DFT results

According to PET-MAD-S 1.6 (machine-learned potential), Ta3W2Cu (space group P4/mmm) has a volume of 16.2 Å³/atom. According to r2SCAN, Nb6Cr (space group C2/m) (-0.5% uniaxial strain along [100]) has a volume of 17.1 Å³/atom. At the rVV10 level, CdPb2As2 (space group R-3m) shows a volume of 28.2 Å³/atom. At the HSE06 level, Co2SbAsO2 (space group P21) shows a volume of 12.5 Å³/atom. At the TM level, NbGaBr6 (space group R-3) shows a volume of 29.5 Å³/atom. According to HSE06+D3(BJ), Sr4AgAs (space group P2/m) has a volume of 40.1 Å³/atom. At the MACE-MPA-0 (machine-learned potential) level, NaTl3Br4 (space group Cmmm) (+1% uniaxial strain along [010]) shows a volume of 36.5 Å³/atom. According to r2SCAN+D4, delafossite AgAlO2 (space group R-3m) has a volume of 10.9 Å³/atom. Experimentally, AgAlO2 (P63/mmc) has a volume of 11.09 Å³/atom (diffraction). At the PET-OMat-S (machine-learned potential) level, B4N2PAs (space group P3m1) shows a volume of 9.3 Å³/atom. At the r2SCAN level, ordered Sc0.5In0.5N (space group I41/amd) ((001) biaxial strain, ε = +0.75%) shows a volume of 12.2 Å³/atom. According to HSE06, ordered Ba0.5Sr0.5Bi5 (space group C2/m) has a volume of 34.0 Å³/atom. At the HSE06 level, Ca4Fe (space group Pm-3m) shows a volume of 38.0 Å³/atom. According to r2SCAN, Ag2Sn3 (space group P-3m1) has a volume of 24.5 Å³/atom. According to TPSS, Mg6InSn (space group P4/mmm) has a volume of 22.5 Å³/atom. According to BEEF-vdW, Fr2Ga2As2O (space group C2/m) has a volume of 29.5 Å³/atom. According to MEAM (force field), Fe4Al3 (space group I4/mmm) (+4.5% uniaxial deformation along [001]) has a volume of 12.7 Å³/atom.